Calculated properties

Co5Cu in Cm; DFT (PBE); unit cell dimension a: 9.216 Å; b-axis lattice constant: 2.512 Å; cell parameter along the c axis: 5.926 Å; volumetric mass density: 8.991 g/cm³; average distance from each atom to its closest neighbor: 2.463 Å; β (conventional cell): 105.3 degrees
TiNbO<sub>4</sub>, slab model of the (100) surface, approximately 10 Å in thickness, {110}-oriented with respect to the parent tetragonal axes; DFT (PBE); unit cell dimension a: 2.985 Å; b-axis lattice constant: 6.826 Å; average distance from each atom to its closest neighbor: 1.932 Å; thickness between the outermost atoms: 9.184 Å
PbI<sub>2</sub> in No. 186; PBE+D3(BJ); unit cell dimension a: 4.548 Å; cell parameter along the c axis: 27.86 Å [observed: c = 13.958 Å (4-layer polytype)]
Si<sub>2</sub>CGe in No. 156, S<sub>C</sub> defect, 1 of 9 replaced; DFT (PBE); unit cell dimension a: 3.617 Å; cell parameter along the c axis: 5.946 Å; average nearest-neighbor distance at the 4-coordinate dopant site: 2.500 Å; change in average atomic volume: 4.255 %